Simulation summary

## GdO2 (space group C2/m)
HISS results
net spin moment: 2.3 Bohr magnetons per atom

## titanium tritelluride (TiTe3) (space group P4/mmm)
revTPSS results
remark: doubtful
⟨vF⟩: 6.015 10⁵ m/s

## CH3SiNO (space group Pnma), +2% equibiaxial strain in (001), other strain components zero
LDA results
theoretical bandgap energy: 5.4 eV

## manganese fluorotitanate (MnTiF6) (space group Fm-3m)
LDA results
Hill shear modulus: 31.20 GPa
Hill Young's modulus EH: 84.70 GPa
c11: 229.4 GPa
c12: 34.01 GPa
c44: 10.83 GPa
largest local spin magnetic moment μ_spin: 4.458 μB

## Li4Cu5 (space group I4/mmm)
MACE-MPA-0 (machine-learned potential) results
mean atomic volume: 13 A^3/atom

## Co2Pt3Ni3 (space group Cm)
r²SCAN results
near-Fermi-level density of states (DOS, window half-width ≈ 0.2 eV): 0.887 states/eV per atom
electron spin polarization in an energy window around EF: -66.16 %
largest local spin magnetic moment μ_spin: 2.080 μB

## LiZnCdGaSe4 (space group I-4), +1.5% biaxial strain parallel to (110)
PET-OMat-S (machine-learned potential) results
strain-induced change in total energy: 2.687 meV atom⁻¹
mean in-plane stress (negative in compression): 1.121 GPa

## MgAu2Ga (space group P63/mmc), +1% biaxial strain in the (11-20) plane
r2SCAN+rVV10 results
near-Fermi-level density of states (DOS, window half-width ≈ 0.2 eV): 0.206 states/eV per atom

## Na2FeC5N6H4O3 (space group Pnnm), -3% equibiaxial strain in (001), other strain components zero
HSE06 results
theoretical bandgap energy: 4.0 eV
experiment: unstrained Na2FeC5N6H4O3 (Pnnm): optical gap = 2.5 eV (single crystal, along c, 100 K, polarized absorption)

## CSe (space group Pnma), P = 0.5 GPa
LDA results
50th-percentile optical transition energy: 4.531 eV

## CaSe (space group Pm-3m)
PBEsol results
mean atomic volume: 23 A^3/atom

## WCoRu3 (space group Cm), +1% [001] uniaxial strain
vdW-DF results
near-Fermi-level density of states (DOS, window half-width ≈ 0.2 eV): 1.012 states/eV per atom

## CsMnSb (space group P4/nmm)
PBEsol results
unit-cell edge length a: 4.559 Å
c-axis length: 9.121 Å
calculated density: 5.423 g/cm³
average nearest-neighbor distance: 3.026 Å
experiment: a = 4.762 Å (powder, 10 K, neutron diffraction)

## GdAu2Li (space group Fm-3m)
PBEsol results
net spin moment: 1.8 Bohr magnetons per atom

## Mg2Sc2Hf (space group I4/mmm), on the lattice of Mg2Sc2Ti
LDA results
near-Fermi-level density of states (DOS, window half-width ≈ 0.2 eV): 0.869 states/eV per atom

## Mg2CrTaN4 (space group P2/m), +1.5% uniaxial strain along [100]
revM11 results
largest local spin magnetic moment μ_spin: 2.931 μB

## PtPd2Tl (space group P4/mmm), -0.8% biaxial strain parallel to (001)
PET-OMAD-S (machine-learned potential) results
mean atomic volume: 16 A^3/atom

## Sr2SiS4 (space group P21/m)
optB88-vdW results
electron effective mass m*: 0.93 mₑ

## Au2Ag6Sb (space group Immm)
HSE06 results
heat of formation: 0.0 eV per atom

## VRh (space group P4/mmm)
r²SCAN results
K0: 254 GPa

## ZnCu2SiTe3S (space group Pc)
PBEsol results
orientationally averaged effective hole mass (harmonic average): 0.251 mₑ
50th-percentile optical transition energy: 3.639 eV

## Sc2AgCu2 (space group I4/mmm)
PET-MAD-S 1.6 (machine-learned potential) results
lowest q = 0 optical phonon frequency ν_opt (minus sign if imaginary): 105.5 cm-1

## oxygen (O) (space group C2/m)
r2SCAN+D3(BJ) results
remark: doubtful
electron effective mass m*: 1.46 mₑ

## Y3InN2 (space group P63/mmc)
optPBE-vdW results
near-Fermi-level density of states (DOS, window half-width ≈ 0.4 eV): 0.382 states/eV per atom

## Pt2Al3 (space group P-3m1), -1.2% [0001] uniaxial strain
HSE06 results
mean atomic volume: 16 A^3/atom

## Sc2ZnSb4 (space group P-4m2), +1.6% equibiaxial strain in (001), other strain components zero
vdW-DF2 results
remark: doubtful: the k-mesh, or the interpolation on it, may be too coarse
near-Fermi-level density of states (DOS, window half-width ≈ 0.2 eV): 0.435 states/eV per atom

## H2Ca2O3 (space group P-3m1), +0.8% [11-20] uniaxial strain
HSE06+BSE results
50th-percentile optical transition energy: 8.946 eV

## Ag3AuSb4Te4 (space group P1), Cm atomic arrangement
PBEsol results
near-Fermi-level density of states (DOS, window half-width ≈ 0.4 eV): 0.301 states/eV per atom

## C3H20N4S10 (space group Fmm2), P = 0.5 GPa
r2SCAN+D3(BJ) results
lowest q = 0 optical phonon frequency ν_opt (minus sign if imaginary): 20.79 cm-1

## TiO2 (space group P63/mmc), at 2 GPa
PBEsol results
lowest q = 0 optical phonon frequency ν_opt (minus sign if imaginary): -66.10 cm-1
⟨ε∞⟩: 3.193
long-wavelength refractive index n∞ averaged over polarisation directions: 1.787
birefringence n∥ − n⊥ relative to the optic axis: 0.008
experiment: TiO2 (phase not stated) at ambient pressure: refractive index = 2.7; TiO2 (rutile, P42/mnm) at ambient pressure: electronic permittivity = 7.37 (weighted mean over directions), size of the birefringence = 0.287 (at 589 nm)

## MnFe9CoPt (space group I4/mmm), I4/mmm-type order, 0% pairs of dissimilar atoms
MACE-MPA-0 (machine-learned potential) results
heat of formation: 0.0 eV per atom

## HfPd6Al (space group Cmmm), P4/mmm order
LDA results
theoretical bandgap energy: 0.0 eV